Computed values

Calculations on HfZrS4 [P-4m2] (on the lattice of HfTiS4) with DFT-PBEsol yield a calculated smallest valence-to-conduction band gap at the same k-point of 0.627 eV. Calculations on orthorhombic BaSrHf₂O₆ [Amm2] with HSE06@PBE yield a calculated smallest valence-to-conduction band gap at the same k-point of 5.675 eV. With revPBE, we obtain for tetragonal Sr₂HfSnO₆ [I4/m] a calculated smallest valence-to-conduction band gap at the same k-point of 3.990 eV. Calculations on Mg3S2Se [P-3m1] with HSE06@PBE yield a calculated smallest valence-to-conduction band gap at the same k-point of 4.133 eV. Calculations on monoclinic Si₂GeO₆ [C2] (-1.5% uniaxial strain along [100]) with PBE0@PBE yield a calculated smallest valence-to-conduction band gap at the same k-point of 7.498 eV. Calculations on orthorhombic KLaTi₂O₆ [Pmm2] with hybrid DFT (HSE06) yield a calculated smallest valence-to-conduction band gap at the same k-point of 3.981 eV. Calculations on HfNCl [R-3m] with r2SCAN+rVV10 yield a calculated smallest valence-to-conduction band gap at the same k-point of 2.874 eV. Experimentally, it has a smallest direct gap of 4.0 eV (powder, optical spectroscopy). With GW (G₀W₀@PBE), we obtain for zinc-blende InP [F-43m] (+1.2% biaxial strain in the (110) plane) a calculated smallest valence-to-conduction band gap at the same k-point of 0.760 eV. In the lab, unstrained InP (sphalerite, F-43m) shows a band gap of 1.35 eV (at Γ). With GW (G₀W₀@PBE), we obtain for Rb2ClBr [P4/mmm] (+3% biaxial strain in the (001) plane) a calculated smallest valence-to-conduction band gap at the same k-point of 6.462 eV. With GLLB-SC, we obtain for monoclinic In₅AlN₆ [Cm] a calculated smallest valence-to-conduction band gap at the same k-point of 0.877 eV. Calculations on orthorhombic In₂GaP₂As [Imm2] with DFT (r2SCAN) yield a calculated smallest valence-to-conduction band gap at the same k-point of 0.969 eV. With DFT (LDA), we obtain for monoclinic SnGe₃SeTe₃ [Cm] a calculated smallest valence-to-conduction band gap at the same k-point of 0.503 eV. Calculations on hexagonal WMoS₄ [P6̄m2] (+2.4% biaxial strain in the (0001) plane, other dimensions held) with vdW-DF yield a calculated smallest valence-to-conduction band gap at the same k-point of 1.133 eV. Experimentally, unstrained Mo0.5W0.5S2 (alloy, P63/mmc) has a smallest direct gap of 1.86 eV (300 K, A exciton transition energy, exciton binding not added). With hybrid DFT (HSE06), we obtain for ilmenite zinc tin trioxide (at 4.5 GPa) a calculated smallest valence-to-conduction band gap at the same k-point of 3.519 eV. Experiment gives ZnSnO3 (R-3) at ambient pressure an optical gap of 3.7 eV (at an unstated temperature, by optical absorption). With LAK, we obtain for rhombohedral Cs₂CdSeSO₆ [R3m] (at 4.5 GPa) a calculated smallest valence-to-conduction band gap at the same k-point of 4.377 eV. Calculations on chalcopyrite AgGaS2 [I-42d] (-2% biaxial strain in the (001) plane) with MS2 yield a calculated smallest valence-to-conduction band gap at the same k-point of 1.217 eV. As measured, unstrained AgGaS2 (chalcopyrite, I-42d) has a band gap of 2.76 eV. Calculations on Cs3RbF4 [Cmmm] (-1.5% uniaxial strain along [100]) with AM05 yield a calculated smallest valence-to-conduction band gap at the same k-point of 5.358 eV. With DFT-PBE, we obtain for elpasolite cesium lithium lanthanum chloride [Fm3̄m] a calculated smallest valence-to-conduction band gap at the same k-point of 4.715 eV. With mBJ, we obtain for SnZnO2 [P4mm] a calculated smallest valence-to-conduction band gap at the same k-point of 2.731 eV. With HSE06@PBE, we obtain for tetragonal Sr₂BiTaO₆ [I4/m] a calculated smallest valence-to-conduction band gap at the same k-point of 3.779 eV. With DFT-PBEsol, we obtain for tetragonal NaZnP [P4/nmm] a calculated smallest valence-to-conduction band gap at the same k-point of 0.865 eV. Calculations on zinc-blende gallium(III) nitride [F4̄3m] with hybrid DFT (HSE06) yield a calculated smallest valence-to-conduction band gap at the same k-point of 2.838 eV. Experiment gives it a band gap of 3.3 eV (zincblende, direct). With revPBE, we obtain for half-Heusler zirconium nickel stannide [F4̄3m] a calculated smallest valence-to-conduction band gap at the same k-point of 0.934 eV. When it is measured, the smallest direct gap is 1.0 eV (half-Heusler, single crystal, optical reflectivity with Kramers-Kronig analysis). Calculations on otavite (cadmium(II) carbonate) [R3̄c] (+0.75% biaxial strain in the (10-10) plane) with DFT-PBE yield a calculated smallest valence-to-conduction band gap at the same k-point of 3.537 eV. With DFT-PBE, we obtain for a nanosheet of yttrium(III) chloride (YCl₃) a calculated smallest valence-to-conduction band gap at the same k-point of 5.133 eV. With HSE06@PBE, we obtain for tetragonal Zr₂PbSiO₈ [I4̄m2] a calculated smallest valence-to-conduction band gap at the same k-point of 3.930 eV. Calculations on PbFCl-type lanthanum oxide iodide with DFT-PBEsol (remark: doubtful: it relaxed to a cell whose proportions differ from the given one's by over 8%) yield a calculated smallest valence-to-conduction band gap at the same k-point of 3.596 eV. In the lab, it shows an optical gap of 4.82 eV (powder, diffuse reflectance edge). With DFT (LDA), we obtain for Sc2Ge2Te5 [P-3m1] (+2.4% uniaxial strain along [11-20], other dimensions held) a calculated smallest valence-to-conduction band gap at the same k-point of 0.772 eV. Calculations on a sheet of SnGeSeTe (-1.6% uniaxial strain in its plane, at right angles to a shortest lattice vector) with HSE06@PBE yield a calculated smallest valence-to-conduction band gap at the same k-point of 0.956 eV. With DFT-PBEsol, we obtain for a nanosheet of zinc aluminate (ZnAl₂O₄) a calculated smallest valence-to-conduction band gap at the same k-point of 1.670 eV. Calculations on orthorhombic CaMgF₄ [Cmmm] (+3.6% uniaxial strain along [100], other dimensions held) with GW (G₀W₀@PBE) yield a calculated smallest valence-to-conduction band gap at the same k-point of 10.35 eV. Calculations on trigonal Rb₂PtSi₂ [P3̄m1] with hybrid DFT (HSE06) (remark: doubtful: the step to a band edge, which was taken from another method's bands, may not hold here) yield a calculated smallest valence-to-conduction band gap at the same k-point of 0.470 eV.